TaVO5 [P1], on the lattice of TaNbO5 by AM05 (remark: doubtful) → electron effective mass m* 4.63 m_e
S4SnTi [P3m1, #156], [11-20] axis strained uniaxially by -0.75% by PBE+D3(BJ) (remark: doubtful) → electron effective mass m* 0.74 m_e
O3-NaVS2 [R-3m] by revPBE (remark: not the ground state) → average volume per atom 19.0 A^3/atom [expt.: NaVS2 (R3m): volume 16.98 Å³/atom (diffraction)]
NbW3Mo2 [Amm2] by r²SCAN → unit-cell edge length a 3.183 Å, b-axis lattice constant 4.516 Å, c 13.49 Å, mass density 14.33 g/cc, avg. NN distance r_NN 2.736 Å, smallest first-neighbour distance of molybdenum 2.718 Å
HgY [Pm-3m, #221] by DFT-LDA → average DOS within approximately ±0.2 eV of the Fermi level 1.224 states/eV per atom, average Fermi velocity 3.087 10⁵ m/s
LaNaO6Zr2 [P4/mmm, #123], under 4 GPa by GGA-PBE → average volume per atom 13.8 A^3/atom
AuInCr4S8 [F-43m], spins ferromagnetic by r²SCAN → maximum local spin moment 2.720 Bohr magnetons
Al2Se3 (aluminum selenide) [P61, #169], under 2 GPa by DFT-LDA → unit-cell edge length a 6.640 Å, c 17.56 Å, mass density 4.324 g/cc, avg. NN distance r_NN 2.368 Å [expt.: Al2Se3 (α) at ambient pressure: density 3.91 g/cm³]
CuPt-type As2GaIn, +2% biaxial (0001) strain at constant perpendicular cell length by MACE-MPA-0 (machine-learned potential) (remark: without LO-TO splitting) → highest Γ-point phonon frequency 227 cm⁻¹
PbZrO3 (PZO) [P4mm, #99] by LAK → average volume per atom 15.1 A^3/atom [expt.: PbZrO3 (Pbam): volume 14.27 Å³/atom (100 K, diffraction)]
GeMgO2 [P4mm, #99] by SCAN → electron effective mass m* 0.56 m_e
O3TiV [R-3, #148], (11-20)-plane biaxial strain: +2% by PET-OMat-S (machine-learned potential) → strain energy 6.566 meV atom⁻¹, average in-plane stress (tensile positive) 4.747 GPa
Lu4IrAuAg2 [R-3m] by revPBE → average DOS within approximately ±0.2 eV of the Fermi level 0.601 states/eV per atom
Ag5CuSn2 [Pmm2, #25], [100] axis strained uniaxially by -1.5% by GGA-PBEsol → longest Ag–neighbour distance in the first coordination sphere 3.034 Å, ⟨ε_⊥⟩ 0.552 %
ZnSiN2 (zinc silicon nitride) [P3m1, #156], (11-20)-plane biaxial strain: +2% by GGA-PBE → average volume per atom 11.1 A^3/atom
S3SeSn2 [Cm, #8], (100)-plane biaxial strain: +0.75% by PBE+D3(BJ) → computed lowest direct band-gap energy E_dir 1.129 eV
Na2TaNbO6 [P4/m], +3% biaxial strain in the (001) plane by HSE06@PBE → computed band gap 3.69 eV
Ge3Si2C [Cm] by PET-OMAD-S (machine-learned potential) → Debye characteristic temperature from elastic data 405.0 K
As2Ga5P3 [Cm, #8] by PBE+D3(BJ) (remark: doubtful) → electron effective mass m* 0.08 m_e
rutile germania, [110] axis strained uniaxially by -0.75% by GGA-PBE (remark: without LO-TO splitting) → highest Γ-point phonon frequency 794 cm⁻¹ [expt.: unstrained GeO2 (rutile, P42/mnm): highest zone-centre phonon 870 cm⁻¹ (single crystal, nonpolarized backscattering Raman)]
C2Hf5N3 [I4/mmm, #139], [001] axis strained uniaxially by +2.4% by GGA-PBEsol → unit-cell edge length a 3.197 Å, c 23.27 Å, mass density 13.39 g/cc, avg. NN distance r_NN 2.261 Å, smallest first-neighbour distance of carbon 2.261 Å, longest C–neighbour distance in the first coordination sphere 2.350 Å
B3GaN4 [C2/m, #12] by r2SCAN+D3(BJ) → computed band gap 1.92 eV
Mg6ZnO7 [R-3m], -1% uniaxial strain along [11-20] by HSE06+D4 → computed lowest direct band-gap energy E_dir 5.410 eV
ScIn2AlN4 [Cmmm] by GGA-PBE (remark: doubtful: it includes the strain energy of another functional's geometry) → formation energy -0.45 eV atom⁻¹
K2S [Fm-3m] by HSE → computed lowest direct band-gap energy E_dir 3.784 eV
Cd2MnS3 [I-4m2, #119], lattice parameters set to MnHg2S3 values by r2SCAN+rVV10 → maximum local spin moment 4.080 Bohr magnetons
rhombohedral bismuth ferrite, under 7.5 GPa by GGA-PBEsol → net magnetization 0.00 μB/atom [expt.: BiFeO3 (perovskite): saturation moment per atom 0.01 μB (in a saturating field, 5 K, weak ferromagnetism of canted antiferromagnet, epitaxial film, SQUID magnetometry)]
fluorite CdF2 [Fm-3m], -1.2% biaxial strain in the (001) plane by HSE06@PBE → computed band gap 5.16 eV [expt.: unstrained CdF2 (Fm-3m): band gap 8.0 eV (approximate value)]
chalcopyrite-type zinc tin antimonide, [001] axis strained uniaxially by +0.8% by GGA-PBEsol → strain energy 0.261 meV atom⁻¹, tension-positive uniaxial stress 0.367 GPa
ScGaN2 [P4/mmm] by GGA-PBE → unit-cell edge length a 3.116 Å, c 4.444 Å, mass density 5.493 g/cc, avg. NN distance r_NN 2.203 Å, smallest first-neighbour distance of scandium 2.203 Å, longest Sc–neighbour distance in the first coordination sphere 2.222 Å
BaHf2O6Sr [Amm2, #38] by r²SCAN → computed lowest direct band-gap energy E_dir 3.610 eV
CaIn2Si2 [P4mm], +1.5% uniaxial strain along [001] by PBE+D3(BJ) → average volume per atom 27.6 A^3/atom